{"compound": "Sr2HfZrO6", "space_group": "I4/m, No. 87", "system": "(100) surface plane, 5.8-Å-thick slab", "method": "PBE", "CBM depth below vacuum [eV]": 1.72}
{"compound": "CdO", "system": "(10-10) film, about 12 Å thick, with Ni for the outermost Cd", "method": "r2SCAN", "net magnetization [Bohr magnetons per atom]": 0.25}
{"compound": "LiMnF3", "space_group": "P6322, No. 182", "system": "neutral interstitial Cu (Cu_{i}), supercell size: 30 atoms", "method": "PBE+U", "remark": "not the ground state; doubtful: the moment doesn't fit the electron count, so bands are partly filled on this k-mesh", "total spin magnetic moment of the cell [μB]": 30.55, "maximum spin magnetic moment on a single atom [μB]": 4.747}
{"compound": "MgCdZnO3", "space_group": "Imm2, No. 44", "method": "HSE06@PBE", "calculated bandgap [eV]": 2.31}
{"compound": "ScInO3", "space_group": "R-3, No. 148", "system": "(0001) surface plane, 4.8-Å-thick slab", "method": "HSEsol", "calculated bandgap [eV]": 3.55}
{"compound": "NiAl3", "space_group": "R-3m, No. 166", "system": "(11-20) surface plane, 7.2-Å-thick slab", "method": "r²SCAN+rVV10", "calculated bandgap [eV]": 0.00, "experiment": "bulk NiAl3 (Pnma): band gap = 0 eV (metallic, no gap)"}
{"compound": "α-cristobalite SiO2", "space_group": "P41212", "system": "(001) surface, 7.1 Å film", "method": "LDA", "remark": "doubtful: it includes the strain energy of another functional's geometry", "E_surf [J/m2]": 2.16, "experiment": "SiO2 (amorphous): mean surface energy = 0.26 J/m² (296 K, total surface energy (enthalpy), heat of solution)"}
{"compound": "Li2Ag2Cl3Br", "space_group": "R3m", "system": "(11-20) surface, 3.8 Å film", "method": "revPBE+D3(BJ)", "valence band maximum below the vacuum level [eV]": 6.39}
{"compound": "LaYNb2O8", "space_group": "C2", "method": "AM05", "remark": "doubtful: it includes the strain energy of another functional's geometry", "ΔH_f [eV atom⁻¹]": -3.12}
{"compound": "Heusler MnAu2Al", "method": "PBE", "unit cell dimension a [Å]": 6.386, "experiment": "a = 6.36 Å (L21, 298 K)"}
{"compound": "HfTiO4", "space_group": "I-4m2, No. 119", "method": "TPSS", "calculated widest gap in the density of states around E_F [eV]": 2.301, "calculated energy gap between occupied and unoccupied states [eV]": 2.301, "experiment": "HfTiO4 (orthorhombic, Pbcn): optical gap = 3.42 eV (film, annealed, indirect allowed transition, XPS Hf:Ti 0.38:0.62, optical absorption)"}
{"compound": "InSe", "space_group": "R3m", "system": "sheet, 1 layer", "method": "rev-vdW-DF2", "CBM depth below vacuum [eV]": 4.55, "experiment": "InSe (layered, R3m): electron affinity = 4.45 eV (few layers)"}
{"compound": "Ge6SiC", "space_group": "P3m1, No. 156", "system": "(11-20) surface plane, 7.6-Å-thick slab", "method": "r2SCAN", "remark": "doubtful: it includes the strain energy of another functional's geometry", "E_surf [J/m2]": 0.86}
{"compound": "BeZn3S3Se", "space_group": "P3m1, No. 156", "system": "(11-20) surface plane, 5.6-Å-thick slab", "method": "PBE+D3(BJ)", "CBM depth below vacuum [eV]": 3.38}
{"compound": "CaH4CdO4", "space_group": "P2/m, No. 10", "system": "sheet, 1-layer-thick film", "method": "SevenNet-0+D3(BJ) (machine-learned potential)", "ΔH_f [eV atom⁻¹]": -1.50}
{"compound": "HfGeSn2O8", "space_group": "Immm, No. 71", "method": "MACE-MPA-0 (machine-learned potential)", "ΔH_f [eV atom⁻¹]": -2.23}
{"compound": "Ti2TaPd3Si2Ge", "space_group": "Pm, No. 6", "method": "LAK", "calculated bandgap [eV]": 0.00}
{"compound": "SrHfPt2Bi2", "space_group": "R3m, No. 160", "method": "PET-MAD-S 1.6 (machine-learned potential)", "average volume per atom [Å3/atom]": 26.2}
{"compound": "GeSiN2O", "space_group": "Cm, No. 8", "method": "SevenNet-l3i5 (machine-learned potential)", "average volume per atom [Å3/atom]": 13.0}
{"compound": "W3Ag", "space_group": "Pm-3m", "method": "PBEsol", "calculated bandgap [eV]": 0.00}
{"compound": "tetragonal CsPbI3", "method": "PBE", "unit cell dimension a [Å]": 8.834, "cell length c [Å]": 6.508, "ρ_calc [g/cc]": 4.713, "average nearest-neighbour interatomic distance [Å]": 3.385, "avg. distance from Pb to its 6 NNs [Å]": 3.236, "experiment": "a = 8.827, c = 6.299 Å (β, tetragonal perovskite, high-temperature phase)"}
{"compound": "Na3Cl2Br", "space_group": "P-6m2, No. 187", "system": "neutral Cl-on-Br antisite defect (Cl_{Br}), 24-atom cell, μ_i = μ_i(pure element)", "method": "LDA", "remark": "doubtful: it includes the strain energy of another functional's geometry", "E_f [eV]": -0.20}
{"compound": "Z phase (NbCrN)", "system": "substitutional Mo on the Cr site (Mo_{Cr}), sublattice concentration 1/8", "method": "PBEsol", "DOS within ~0.4 eV of E_F [states/eV per atom]": 0.402}
{"compound": "HgSe", "system": "(110) film, around 9 angstroms thick, outermost selenium swapped out for sulfur", "method": "r2SCAN", "CBM depth below vacuum [eV]": 4.88}
{"compound": "W4SeTe7", "space_group": "Cm, No. 8", "system": "substitutional As on the Te site (As_{Te}) (site 6 of 7), sublattice concentration 1/14", "method": "HSE06", "calculated energy gap between occupied and unoccupied states [eV]": 0.000}
{"compound": "WCu", "space_group": "P4/nmm", "system": "(100) surface, 7.9 Å film", "method": "PET-OMat-S (machine-learned potential)", "E_surf [J/m2]": 2.47}
{"compound": "GeSi2N4", "space_group": "Pm, No. 6", "system": "neutral vacant N site (Va_{N}) (site 3 of 8), 28-atom cell, μ_i = μ_i(pure element)", "method": "SevenNet-l3i5 (machine-learned potential)", "E_f [eV]": 5.19}
{"compound": "Ge3SiO8", "space_group": "R-3, No. 148", "method": "SCAN", "calculated widest gap in the density of states around E_F [eV]": 2.308, "calculated energy gap between occupied and unoccupied states [eV]": 2.308}
{"compound": "Si2CGe", "space_group": "P3m1, No. 156", "system": "(11-20) surface plane, 5.3-Å-thick slab", "method": "PBE", "average nearest-neighbour interatomic distance [Å]": 2.000, "vertical distance between the film's topmost and bottommost nuclei [Å]": 4.443, "shortest interatomic distance d_min [Å]": 1.796}
{"compound": "rock salt ZrC", "space_group": "Fm-3m, No. 225", "system": "(110) surface plane, 8.3-Å-thick slab", "method": "PW91", "DOS within ~0.2 eV of E_F [states/eV per atom]": 0.458}
{"compound": "PbSnO2", "space_group": "P4mm, No. 99", "system": "sheet, 3 ML", "method": "PBE0@PBE", "calculated bandgap [eV]": 1.66}
{"compound": "InGa3Sb4", "space_group": "P-43m", "system": "Cd substituting for Ga, 1 in 12", "method": "r2SCAN", "calculated energy gap between occupied and unoccupied states [eV]": 0.000}